Computed values

According to DFT-r2SCAN, orthorhombic ZnGaNO (#26) has a density of 5.850 g/cm³, a mean distance to the nearest neighbour of 1.922 Å, a lattice constant a of 3.209 Å, a lattice constant b of 5.606 Å, a lattice constant c of 5.212 Å and a mean distance from the Ga site to its 4 nearest neighbours of 1.912 Å.
According to DFT-r2SCAN, orthorhombic Sc-Mn-Fe-Co compound ScMnFe₂Co₂ (#44) has a density of 6.791 g/cm³, a mean distance to the nearest neighbour of 2.543 Å, a lattice constant a of 4.826 Å, a lattice constant b of 4.910 Å, a lattice constant c of 6.800 Å and a mean distance from Fe to its 6 nearest neighbours of 2.431 Å.
According to DFT-r2SCAN, NiPbO3 (R3c) (remark: doubtful: the cells may be in different spin or electronic states, so their differences needn't come from the stated change) has a density of 9.505 g/cm³, a mean distance to the nearest neighbour of 2.011 Å, a lattice constant a of 5.397 Å, a lattice constant c of 13.04 Å and a mean distance from the Pb site to its 6 nearest neighbours of 2.403 Å. Experiment gives NiPbO3 (R3c) a = 5.363, c = 14.09 Å.
According to DFT-r2SCAN, cubic Ni-Co compound NiCo (#221) has a density of 8.905 g/cm³, a mean distance to the nearest neighbour of 2.424 Å, a lattice constant a of 2.799 Å and a mean distance from the Co site to its 8 nearest neighbours of 2.424 Å.
At the DFT-r2SCAN level, rhombohedral Ba-Pd-Cu compound Ba₂PdCu (#160) shows a density of 4.976 g/cm³, a mean distance to the nearest neighbour of 2.957 Å, a lattice constant a of 4.519 Å, a lattice constant c of 25.16 Å and a mean distance from the Pd site to its 3 nearest neighbours of 2.609 Å.
At the DFT-r2SCAN level, orthorhombic W-Cu-Pd compound W₂CuPd₃ (#25) shows a density of 14.40 g/cm³, a mean distance to the nearest neighbour of 2.640 Å, a lattice constant a of 2.718 Å, a lattice constant b of 3.946 Å, a lattice constant c of 8.067 Å and a mean distance from the Cu site to its 12 nearest neighbours of 2.712 Å.
At the DFT-r2SCAN level, tetragonal Sc₂NbVSi₂ (scandium niobium vanadium silicide) (#115) shows a density of 4.560 g/cm³, a mean distance to the nearest neighbour of 2.691 Å, a mean distance from Nb to its 8 nearest neighbours of 2.666 Å and a mean distance from V to its 8 nearest neighbours of 2.666 Å.
At the DFT-r2SCAN level, trigonal YbIn₂Sb₂ (ytterbium indium antimonide) (#164) shows a density of 6.943 g/cm³, a mean distance to the nearest neighbour of 3.012 Å, a lattice constant a of 4.416 Å, a lattice constant c of 9.150 Å and a mean distance from the In site to its 7 nearest neighbours of 3.361 Å.
According to DFT-r2SCAN, MgHf2B6 (P6/mmm) has a density of 8.418 g/cm³, a mean distance to the nearest neighbour of 2.035 Å, a lattice constant a of 5.410 Å, a lattice constant c of 3.473 Å and a mean distance from the Hf site to its 12 nearest neighbours of 2.503 Å.
At the DFT-HSE06 level, monoclinic Cu₂CdGeS₃Se (#8) shows a density of 4.844 g/cm³, a mean distance to the nearest neighbour of 2.316 Å, a lattice constant a of 7.913 Å, a lattice constant b of 7.884 Å, a lattice constant c of 6.629 Å and a β of the conventional cell of 126.1 °.
At the DFT-r2SCAN level, orthorhombic Be₄CdSSe₄ (#44) shows a density of 4.432 g/cm³, a mean distance to the nearest neighbour of 2.225 Å, a lattice constant a of 3.723 Å, a lattice constant b of 18.69 Å, a lattice constant c of 5.347 Å and a mean distance from the Be site to its 4 nearest neighbours of 2.241 Å.
At the DFT-PBEsol level, Zr3SiC (Pm-3m) shows a density of 5.990 g/cm³, a mean distance to the nearest neighbour of 2.399 Å, a lattice constant a of 4.431 Å and a mean distance from the Zr site to its 2 nearest neighbours of 2.215 Å.
According to DFT-r2SCAN, cubic Mo-Ni-Cu-Al compound MoNiCuAl (#216) has a density of 7.810 g/cm³, a mean distance to the nearest neighbour of 2.568 Å, a lattice constant a of 5.930 Å and a mean distance from the Mo site to its 8 nearest neighbours of 2.568 Å.
According to DFT-PBEsol, cubic perovskite BaRuO₃ (#221) has a density of 7.589 g/cm³, a mean distance to the nearest neighbour of 2.150 Å, a lattice constant a of 3.972 Å and a mean distance from the Ru site to its 6 nearest neighbours of 1.986 Å. Experimentally, BaRuO3 (Pm-3m) has a = 4.006 Å (powder X-ray diffraction).
According to DFT-r2SCAN, orthorhombic Zr₃SiS (#63) has a density of 5.713 g/cm³, a mean distance to the nearest neighbour of 2.536 Å, a lattice constant a of 3.663 Å, a lattice constant b of 11.74 Å, a lattice constant c of 9.022 Å and a mean distance from the S site to its 6 nearest neighbours of 2.524 Å.
According to DFT-PBEsol, orthorhombic Ba-Sr-Y compound Ba₂SrY (#47) has a density of 4.092 g/cm³, a mean distance to the nearest neighbour of 3.901 Å, a lattice constant a of 4.474 Å, a lattice constant b of 6.392 Å, a lattice constant c of 6.402 Å and a mean distance from the Y site to its 8 nearest neighbours of 3.903 Å.
According to DFT-r2SCAN, hexagonal TaTiB₄ (tantalum titanium boride) (#191) has a density of 8.557 g/cm³, a mean distance to the nearest neighbour of 1.978 Å, a lattice constant a of 3.059 Å, a lattice constant c of 6.513 Å and a mean distance from the Ta site to its 12 nearest neighbours of 2.432 Å.
At the DFT-r2SCAN level, Ga3Al2As5 (I-4m2) shows a density of 4.642 g/cm³, a mean distance to the nearest neighbour of 2.455 Å, a lattice constant a of 4.013 Å, a lattice constant c of 28.33 Å and a mean distance from the As site to its 4 nearest neighbours of 2.456 Å.
At the DFT-HSE06 level, tetragonal K₂TlPO₄ (#121) shows a density of 4.315 g/cm³, a mean distance to the nearest neighbour of 1.993 Å, a lattice constant a of 6.400 Å, a lattice constant c of 7.094 Å and a mean distance from the K site to its 4 nearest neighbours of 2.624 Å.
At the DFT-r2SCAN level, trigonal ZrHfAlC (zirconium hafnium aluminum carbide) (#164) shows a density of 7.556 g/cm³, a mean distance to the nearest neighbour of 2.462 Å, a lattice constant a of 3.291 Å, a lattice constant c of 14.47 Å and a mean distance from the Hf site to its 3 nearest neighbours of 2.271 Å.
According to DFT-PBEsol, monoclinic PbMgZn₂Se₂Te₂ (#8) has a density of 6.077 g/cm³, a mean distance to the nearest neighbour of 2.559 Å, a lattice constant a of 15.10 Å, a lattice constant b of 4.211 Å, a lattice constant c of 6.744 Å and a β of the conventional cell of 98.88 °.
At the DFT-HSE06 level, orthorhombic SrLaLiSSe₂ (#63) shows a density of 4.512 g/cm³, a mean distance to the nearest neighbour of 2.668 Å, a lattice constant a of 4.250 Å, a lattice constant b of 13.44 Å, a lattice constant c of 10.92 Å and a mean distance from the Li site to its 4 nearest neighbours of 2.505 Å.
According to DFT-r2SCAN, tetragonal Ta-Au compound TaAu (#129) has a density of 17.91 g/cm³, a mean distance to the nearest neighbour of 2.824 Å, a lattice constant a of 3.416 Å, a lattice constant c of 6.006 Å and a mean distance from the Au site to its 14 nearest neighbours of 3.025 Å.
According to DFT-r2SCAN, tetragonal YTeI (#129) has a density of 5.923 g/cm³, a mean distance to the nearest neighbour of 3.110 Å, a lattice constant a of 4.841 Å, a lattice constant c of 8.216 Å and a mean distance from the I site to its 8 nearest neighbours of 3.334 Å.
At the DFT-r2SCAN level, orthorhombic Ti₂TaN₃ (titanium tantalum nitride) (#71) shows a density of 8.916 g/cm³, a mean distance to the nearest neighbour of 2.125 Å, a lattice constant a of 3.032 Å, a lattice constant b of 4.292 Å, a lattice constant c of 9.125 Å and a mean distance from the Ta site to its 6 nearest neighbours of 2.159 Å.
At the DFT-r2SCAN level, cubic Cs₂WBr₆ (cesium tungsten bromide) (#225) (remark: doubtful: a missing or small moment may come from starting with too little spin, or none) shows a density of 4.943 g/cm³, a mean distance to the nearest neighbour of 2.820 Å, a lattice constant a of 10.77 Å and a mean distance from the W site to its 6 nearest neighbours of 2.537 Å. Measurements on Cs2WBr6 (Fm-3m) find a = 10.733 Å (diffraction).
At the DFT-HSE06 level, trigonal SnGeHfO₆ (#149) shows a density of 7.731 g/cm³, a mean distance to the nearest neighbour of 1.947 Å, a lattice constant a of 5.093 Å, a lattice constant c of 4.455 Å and a mean distance from the Hf site to its 6 nearest neighbours of 2.060 Å.
At the rVV10 level, rhombohedral InHBrI (#160) shows a density of 5.477 g/cm³, a mean distance to the nearest neighbour of 2.645 Å, a lattice constant a of 3.718 Å, a lattice constant c of 24.52 Å and a mean distance from the In site to its 3 nearest neighbours of 2.173 Å.
At the DFT-r2SCAN level, trigonal CaMg₂P₂ (calcium magnesium phosphide) (#164) shows a density of 2.324 g/cm³, a mean distance to the nearest neighbour of 2.651 Å, a lattice constant a of 4.228 Å, a lattice constant c of 6.952 Å and a mean distance from P to its 7 nearest neighbours of 2.767 Å.
According to DFT-r2SCAN, tetragonal ZnRu₂B₂ (zinc ruthenium boride) (#127) has a density of 9.396 g/cm³, a mean distance to the nearest neighbour of 2.197 Å, a lattice constant a of 6.007 Å, a lattice constant c of 2.832 Å and a mean distance from the Zn site to its 14 nearest neighbours of 2.607 Å.
According to DFT-r2SCAN, monoclinic Ta₄GeP₃ (#5) has a density of 11.40 g/cm³, a mean distance to the nearest neighbour of 2.532 Å, a lattice constant a of 4.759 Å, a lattice constant b of 11.44 Å, a lattice constant c of 4.760 Å and a β of the conventional cell of 91.14 °.
At the DFT-r2SCAN level, LaAg4Si2 (I4/mmm) shows a density of 7.785 g/cm³, a mean distance to the nearest neighbour of 2.775 Å, a lattice constant a of 7.014 Å, a lattice constant c of 5.434 Å and a mean distance from the Si site to its 10 nearest neighbours of 2.846 Å.